DFT results

- SnSSe (Cc): MACE-MPA-0 (machine-learned potential) atomic volume 31.3 Å³ per atom
- tetragonal MnFePt₆ (P4/mmm, no. 123), +1% biaxial strain in the (100) plane: PBEsol length of lattice vector c 7.821 Å, ρ 18.25 g/cm^3, nearest-neighbor distance averaged over all atoms 2.722 Å, shortest center-to-vertex distance in the Mn coordination polyhedron 2.731 Å, longest Mn bond length in the first coordination shell 2.776 Å
- NbV2MoS6 (R3), +1.5% biaxial strain in the (0001) plane: PBE DOS within ~0.2 eV of EF 0.614 states/eV per atom, degree of spin polarisation around EF 18.64 %, largest atomic spin magnetic moment 0.935 μB
- tetragonal LaSbV₂O₈ (I-4m2, no. 119): PBE+U atomic volume 14.9 Å³ per atom
- tetragonal SnZn₃Te₄ (P4/mmm, no. 123), at 4 GPa: r²SCAN atomic volume 24.1 Å³ per atom
- monoclinic Mg₄SSeTe₂ (Pm, no. 6): PBE electron effective mass 0.21 m_0
- InGaS2 (R3m), +2% biaxial strain in the (0001) plane, other dimensions held: PBE+D3(BJ) lowest zone-center optical phonon frequency (negative if imaginary) 55.41 cm⁻¹
- GeSiC2 (R3m): r²SCAN formation energy per atom 0.00 eV per atom
- 2H-InAs: optB86b-vdW calculated VBM–CBM gap 0.00 eV; vs expt.: InAs (wurtzite, P63mc): band gap = 0.48 eV (nanostructure, 10 K, polarized photocurrent spectroscopy)
- Sc2AlN3 (P-3m1): PBEsol atomic volume 10.2 Å³ per atom
- cubic La₂RuMnO₆ (Fm-3m, no. 225): PET-OMat-S (machine-learned potential) atomic volume 12.8 Å³ per atom
- orthorhombic MgHfFe₂Pt₂ (Imm2, no. 44): MACE-MPA-0 (machine-learned potential) atomic volume 15.7 Å³ per atom
- orthorhombic Li₂TeO₃ (Cmm2, no. 35): PBE+D3(BJ) average ε∞ 3.782, long-wavelength index of refraction (isotropic average) 1.945
- tetragonal Ag₂InSn (P4/mmm, no. 123), +2% biaxial strain in the (001) plane: PBEsol length of lattice vector a 4.470 Å, length of lattice vector c 4.139 Å, ρ 9.021 g/cm^3, nearest-neighbor distance averaged over all atoms 3.046 Å, shortest center-to-vertex distance in the Ag coordination polyhedron 3.046 Å, longest Ag bond length in the first coordination shell 3.161 Å
- CuPt-ordered InGaSb2 (R3m): MACE-MPA-0+D3(BJ) (machine-learned potential) atomic volume 31.7 Å³ per atom
- rhombohedral Sc₃LaO₆ (R3, no. 146): PBE elastic constant C33 194.4 GPa, elastic constant C44 64.31 GPa, Poisson's ratio (Hill) 0.301, polycrystalline longitudinal sound velocity 7.068 km s⁻¹, isotropic aggregate VS 3.772 km s⁻¹, Debye temperature from elastic constants 533.6 K